Calculated properties

[PET-OMat-S (machine-learned potential)] ordered Si0.5Ge0.25Sn0.25 [R3m]: V/N = 25 Å³/atom
[PET-MAD-S 1.6+D3(BJ) (machine-learned potential)] ordered Hf0.75Zr0.25Se2 [P-1]: V/N = 25 Å³/atom
[SevenNet-0 (machine-learned potential)] LiNbO3 [R-3], ordered, space group R3, 57% unlike pairs: V/N = 15 Å³/atom [experiment: LiNbO3 (R3c): volume 10.55 Å³/atom (diffraction)]
[PET-OMat-S+D3(BJ) (machine-learned potential)] Al2PAs [Pm], +0.8% uniaxial strain along [010]: V/N = 22 Å³/atom
[DFT-PBEsol] ordered Hf0.25Ti0.75O2 [C222], +2.25% axial strain in the [100] direction: V/N = 12 Å³/atom
[DFT-PBE] Ta4RuAl11 [C222]: V/N = 16 Å³/atom
[DFT (LDA)] wurtzite CdSe: V/N = 28 Å³/atom [experiment: volume 28.05 Å³/atom (diffraction)]
[DFT-PBE] LaTi2NbO7 [Cmcm]: V/N = 13 Å³/atom
[DFT-PBEsol] SrC2N2Se2 [C2/c]: V/N = 20 Å³/atom
[RPBE] CuNb [Pm-3m]: V/N = 16 Å³/atom
[PBE+D3(BJ)] WTiS2Te2 [P-6m2]: V/N = 21 Å³/atom
[rVV10] ZnGeN2 [P-6m2]: V/N = 14 Å³/atom [experiment: ZnGeN2 (Pna21): volume 11.40 Å³/atom (diffraction)]
[DFT (r2SCAN)] Sr2HgB2O6 [R-3m], -1% (0001) biaxial strain: V/N = 13 Å³/atom
[EAM (force field)] Co2NiAg [P3m1], -0.5% axial strain in the [0001] direction: V/N = 13 Å³/atom
[PET-OMat-S (machine-learned potential)] GeSc2SeTe3 [Imm2]: V/N = 28 Å³/atom
[PET-OMat-S (machine-learned potential)] Pb3Se2Te [C2/m], +2% (001) biaxial strain: V/N = 32 Å³/atom
[rVV10] α-GeS: V/N = 22 Å³/atom [experiment: volume 20.48 Å³/atom (diffraction)]
[PW91] Ga8P5Bi2Sb [R3m]: V/N = 25 Å³/atom
[DFT-PBE] Cu2Zn [I4/mmm]: V/N = 13 Å³/atom
[EAM (force field)] C14 Laves phase TiFe2 [P63/mmc], -1.5% biaxial strain in the (0001) plane: V/N = 13 Å³/atom [experiment: unstrained TiFe2 (P63/mmc): volume 13.00 Å³/atom (diffraction)]
[DFT-PBE] VBi6P4 [P6_3mc]: V/N = 30 Å³/atom
[PET-MAD-S 1.6 (machine-learned potential)] Ba2GeO4 [I4/mmm]: V/N = 15 Å³/atom
[PBE+U] KAgMnO2 [Ama2]: V/N = 17 Å³/atom
[r2SCAN+D3(BJ)] double perovskite Ca2TiSiO6, +3% (001) biaxial strain: V/N = 10 Å³/atom [experiment: unstrained Ca2TiSiO6 (Fm-3m): volume 10.17 Å³/atom (diffraction)]